compound & space group & method & result & experimental value \\
\hline
Cu2SiS3 & Cmc21 & HSE06 & computed Eg 2.38 eV & Cu2SiS3 (Cc): band gap 2.56 eV (powder) \\
Sc4Ni2In5 & P2/m & r²SCAN & D_calc 6.48 g/cm^3; decomposition energy ΔEd (compound minus competing phases) 10 meV atom⁻¹; cohesive energy 3.94 eV atom⁻¹; DOS at the Fermi level 0.55 per eV per atom & - \\